{"formula": "Sc5GaN6", "sg": "C2/m", "case": "biaxially strained by +3% in the (001) plane", "xc": "DFT-HSE06", "lattice constant a [Å]": 5.628, "lattice constant b [Å]": 9.741, "lattice constant c [Å]": 5.420, "density [g/cm³]": 4.511, "mean distance to the nearest neighbour [Å]": 2.251, "shortest distance from Sc to its first shell of neighbours [Å]": 2.244}
{"formula": "Cs2AuBi", "sg": "Cmcm", "case": "biaxially strained by -3% in the (100) plane", "xc": "DFT-HSE06", "lattice constant a [Å]": 12.15, "lattice constant b [Å]": 7.865, "lattice constant c [Å]": 7.269, "density [g/cm³]": 6.421, "mean distance to the nearest neighbour [Å]": 3.193, "shortest distance from Bi to its first shell of neighbours [Å]": 2.734}
{"formula": "SnGeSi8", "sg": "Imm2", "case": "+2% strain applied along the [001] axis", "xc": "DFT-HSE06", "lattice constant a [Å]": 3.909, "lattice constant b [Å]": 3.909, "lattice constant c [Å]": 28.48, "density [g/cm³]": 3.175, "mean distance to the nearest neighbour [Å]": 2.397, "shortest distance from Ge to its first shell of neighbours [Å]": 2.414}
{"formula": "Nb4Mn3Fe", "sg": "Pmmm", "case": "-0.8% biaxial strain in the (010) plane", "xc": "DFT-PBEsol", "lattice constant a [Å]": 3.007, "lattice constant b [Å]": 4.315, "lattice constant c [Å]": 8.464, "density [g/cm³]": 8.954, "mean distance to the nearest neighbour [Å]": 2.592, "shortest distance from Mn to its first shell of neighbours [Å]": 2.589}
{"formula": "α-cristobalite germanium dioxide", "sg": "P4_12_12", "xc": "DFT-HSE06", "lattice constant a [Å]": 5.094, "lattice constant c [Å]": 7.221, "density [g/cm³]": 3.708, "mean distance to the nearest neighbour [Å]": 1.736, "experiment": "a = 4.99, c = 7.06 Å (α-cristobalite type); GeO2 (phase not stated): density 4.228 g/cm³ (given as specific gravity)"}
{"formula": "GaAlN2", "sg": "Pca2_1", "xc": "DFT-r2SCAN", "lattice constant a [Å]": 5.447, "lattice constant b [Å]": 6.291, "lattice constant c [Å]": 5.091, "density [g/cm³]": 4.749, "mean distance to the nearest neighbour [Å]": 1.899}
{"formula": "corundum-type vanadium sesquioxide", "sg": "R-3c", "xc": "DFT-r2SCAN", "lattice constant a [Å]": 4.981, "lattice constant c [Å]": 14.04, "density [g/cm³]": 4.949, "mean distance to the nearest neighbour [Å]": 1.973, "experiment": "a = 4.942, c = 13.99 Å (diffraction), density 4.87 g/cm³ (293 K)"}
{"formula": "YFe2GeP", "sg": "I4mm", "case": "+1.2% strain applied along the [110] axis", "xc": "DFT-r2SCAN", "lattice constant a [Å]": 3.921, "lattice constant c [Å]": 9.610, "density [g/cm³]": 6.839, "mean distance to the nearest neighbour [Å]": 2.380, "shortest distance from Y to its first shell of neighbours [Å]": 3.019, "longest distance from Y to its first shell of neighbours [Å]": 3.921}
{"formula": "NbW2S5Te", "sg": "Cm", "case": "biaxially strained by -1% in the (010) plane", "xc": "r2SCAN+D3(BJ)", "lattice constant a [Å]": 12.60, "lattice constant b [Å]": 3.306, "lattice constant c [Å]": 9.869, "density [g/cm³]": 7.128, "mean distance to the nearest neighbour [Å]": 2.439, "shortest distance from W to its first shell of neighbours [Å]": 2.378}
{"formula": "SiGe7", "sg": "P-4m2", "case": "+3% strain applied along the [001] axis", "xc": "DFT-r2SCAN", "lattice constant a [Å]": 3.959, "lattice constant c [Å]": 11.60, "density [g/cm³]": 4.900, "mean distance to the nearest neighbour [Å]": 2.448, "shortest distance from Ge to its first shell of neighbours [Å]": 2.426, "longest distance from Ge to its first shell of neighbours [Å]": 2.466}
{"formula": "In2Al2PAs3", "sg": "Cmm2", "case": "biaxially strained by +3% in the (001) plane", "xc": "DFT-HSE06", "lattice constant a [Å]": 8.472, "lattice constant b [Å]": 8.498, "lattice constant c [Å]": 5.655, "density [g/cm³]": 4.399, "mean distance to the nearest neighbour [Å]": 2.496, "shortest distance from In to its first shell of neighbours [Å]": 2.584}
{"formula": "NbMoAl6", "sg": "P4/mmm", "case": "-3% strain applied along the [001] axis", "xc": "DFT-r2SCAN", "lattice constant a [Å]": 3.835, "lattice constant c [Å]": 8.190, "density [g/cm³]": 4.834, "mean distance to the nearest neighbour [Å]": 2.712, "shortest distance from Mo to its first shell of neighbours [Å]": 2.712, "longest distance from Mo to its first shell of neighbours [Å]": 2.780}
{"formula": "Hf2RuGe2", "sg": "P4/mbm", "xc": "DFT-r2SCAN", "lattice constant a [Å]": 6.419, "lattice constant c [Å]": 4.129, "density [g/cm³]": 11.78, "mean distance to the nearest neighbour [Å]": 2.568}
{"formula": "BaSrRu2O6", "sg": "P6_3/mmc", "case": "at 4 gigapascals", "xc": "DFT-r2SCAN", "lattice constant a [Å]": 5.621, "lattice constant c [Å]": 9.316, "density [g/cm³]": 6.816, "mean distance to the nearest neighbour [Å]": 2.140, "shortest distance from O to its first shell of neighbours [Å]": 1.961, "longest distance from O to its first shell of neighbours [Å]": 1.990}
{"formula": "Mg2MoInO6", "sg": "R3", "case": "+1% biaxial strain in the (0001) plane", "xc": "DFT-r2SCAN", "lattice constant a [Å]": 5.273, "lattice constant c [Å]": 13.97, "density [g/cm³]": 5.264, "mean distance to the nearest neighbour [Å]": 1.998, "shortest distance from Mg to its first shell of neighbours [Å]": 2.019, "longest distance from Mg to its first shell of neighbours [Å]": 2.210}
{"formula": "HfZr4N5", "sg": "I4/mmm", "case": "biaxially strained by +1.5% in the (110) plane", "xc": "DFT-r2SCAN", "lattice constant a [Å]": 3.247, "lattice constant c [Å]": 23.22, "density [g/cm³]": 8.325, "mean distance to the nearest neighbour [Å]": 2.269, "shortest distance from Zr to its first shell of neighbours [Å]": 2.272, "longest distance from Zr to its first shell of neighbours [Å]": 2.355}
{"formula": "C28H12F4N4O2S2", "sg": "P-1", "xc": "r2SCAN+D3(BJ)", "remark": "doubtful: two programs disagree under rVV10", "lattice constant a [Å]": 6.899, "experiment": "a = 7.971, b = 11.72, c = 7.066 Å (single crystal, 298 K, single-crystal X-ray diffraction, on the paper's own axes)"}
{"formula": "RuFe2ZnC", "sg": "P4/mmm", "case": "at 15 gigapascals", "xc": "DFT-PBEsol", "lattice constant a [Å]": 3.683, "lattice constant c [Å]": 3.902, "density [g/cm³]": 9.102, "mean distance to the nearest neighbour [Å]": 2.016, "shortest distance from C to its first shell of neighbours [Å]": 1.842, "longest distance from C to its first shell of neighbours [Å]": 1.951}
{"formula": "Ti2Pd2GaSb", "sg": "Ama2", "case": "at 10 GPa", "xc": "DFT-r2SCAN", "lattice constant a [Å]": 8.389, "lattice constant b [Å]": 8.412, "lattice constant c [Å]": 11.85, "density [g/cm³]": 7.943, "mean distance to the nearest neighbour [Å]": 2.520, "shortest distance from Ti to its first shell of neighbours [Å]": 2.431}
{"formula": "Ag2CdSnS2Se2", "sg": "Fmm2", "xc": "DFT-r2SCAN", "lattice constant a [Å]": 8.204, "lattice constant b [Å]": 8.418, "lattice constant c [Å]": 12.15, "density [g/cm³]": 5.296, "mean distance to the nearest neighbour [Å]": 2.506}
{"formula": "SrAg3Al2", "sg": "P6/mmm", "xc": "DFT-r2SCAN", "lattice constant a [Å]": 5.792, "lattice constant c [Å]": 4.266, "density [g/cm³]": 6.233, "mean distance to the nearest neighbour [Å]": 2.816, "shortest distance from Ag to its first shell of neighbours [Å]": 2.710, "longest distance from Ag to its first shell of neighbours [Å]": 2.896}
{"formula": "BaPbAl4S8", "sg": "P422", "xc": "DFT-HSE06", "lattice constant a [Å]": 7.611, "lattice constant c [Å]": 5.909, "density [g/cm³]": 3.439, "mean distance to the nearest neighbour [Å]": 2.390, "shortest distance from Al to its first shell of neighbours [Å]": 2.249, "longest distance from Al to its first shell of neighbours [Å]": 2.269}
{"formula": "Sb4Se3", "sg": "R-3m", "case": "biaxially strained by -3% in the (0001) plane", "xc": "rev-vdW-DF2", "lattice constant a [Å]": 4.041, "lattice constant c [Å]": 41.07, "density [g/cm³]": 6.207, "mean distance to the nearest neighbour [Å]": 2.859, "shortest distance from Sb to its first shell of neighbours [Å]": 2.819, "longest distance from Sb to its first shell of neighbours [Å]": 2.994}
{"formula": "Co5Ir", "sg": "P4/mmm", "xc": "DFT-r2SCAN", "lattice constant a [Å]": 2.588, "lattice constant c [Å]": 10.39, "density [g/cm³]": 11.62, "mean distance to the nearest neighbour [Å]": 2.489}